Simulation summary

We ran r2SCAN on Zr4AuGa (1 0 1) [P4/mcc, No. 124] (4.2 Å thick film) and found that its surface energy is 1.69 J/m².
We ran HISS on a Nb dopant on a Si site (Nb_Si) in Heusler MnCo2Si (sublattice concentration 1/8) and found that its density of states within about 0.4 eV of the Fermi level is 0.412 states/eV per atom, its spin polarisation near the Fermi level is -28.98 %, its net spin moment of the cell is 42.73 μB and its largest spin moment on one atom is 3.715 μB.
When cadmium cyanamide (CdCN2) [R-3m, No. 166] is calculated with r2SCAN, the lattice constant a is 3.547 Å and the lattice constant c is 14.55 Å. When it is measured, a = 3.532, c = 14.555 Å (diffraction).
When MnNi3 (1 0 0) [I4/mmm, No. 139] (8.8 Å thick film) is calculated with r2SCAN, the work function is 4.51 eV.
When a neutral vacant W site (Va_W) (next to 1 Mo and 7 W) in W4Mo3 [R3m, No. 160] (supercell size: 28 atoms) is calculated with PBEsol, the density of states within about 0.4 eV of the Fermi level is 0.547 states/eV per atom.
We ran PBEsol on a Si dopant on an In site (Si_In) (site 2 of 2) in Ti12AgIn3 [P4/mmm, No. 123] (sublattice concentration 1/6) and found that its density of states within about 0.4 eV of the Fermi level is 1.285 states/eV per atom.
When La3Zn2Sn2 (1 0 0) [Immm, No. 71] (8.9 Å thick film) is calculated with r2SCAN, the mean distance to the nearest neighbour is 2.888 Å, the distance between the film's outermost nuclei is 6.889 Å and the shortest distance between two atoms is 2.404 Å.
When La5RuSn2 (0 1 0) [Pbam, No. 55] (6.2 Å thick film) is calculated with HSE12s, the calculated band gap is 0.00 eV.
When MgPb3Se2Te2 [R3m, No. 160] is calculated with r2SCAN, the lattice constant a is 4.370 Å and the lattice constant c is 43.44 Å.
When U2SbN2 (1 0 0) [I4/mmm, No. 139] (7.6 Å thick film) is calculated with PBEsol+SOC (remark: doubtful), the calculated band gap is 0.00 eV.
We ran r2SCAN on a Cl dopant on a Fe site (Cl_Fe) (4-fold site) in magnetite (ferroferric oxide) [Fd-3m, No. 227] (sublattice concentration 1/12) and found that its density of states within about 0.4 eV of the Fermi level is 0.381 states/eV per atom, its spin polarisation near the Fermi level is -95.96 %, its net spin moment of the cell is 53 μB and its largest spin moment on one atom is 4.008 μB.
When an Y dopant on a La site (Y_La) (next to 4 Ag, 6 La and 4 Zn) in La4AgZn3 [P4/mmm, No. 123] (sublattice concentration 1/16) is calculated with PET-OMat-S (machine-learned potential), the substitution energy is -0.09 eV.
When the (100) surface of Hf4RuRh3 [I4/mmm] (4.5 Å film) is calculated with HISS, the work function is 3.99 eV.
We ran r2SCAN+rVV10 on CuFeCoGe2 [Pmma, No. 51] and found that its density of states within about 0.4 eV of the Fermi level is 0.557 states/eV per atom.
When Ta2NbW2Mo [I4mm, No. 107] is calculated with MACE-MPA-0 (machine-learned potential), the transverse speed of sound in a polycrystal is 2.410 km/s and the elastic Debye temperature is 314.0 K.
When InGa2P3 (1 0 0) [C2/m, No. 12] (11.9 Å thick film) is calculated with LDA, the electron affinity is 4.38 eV.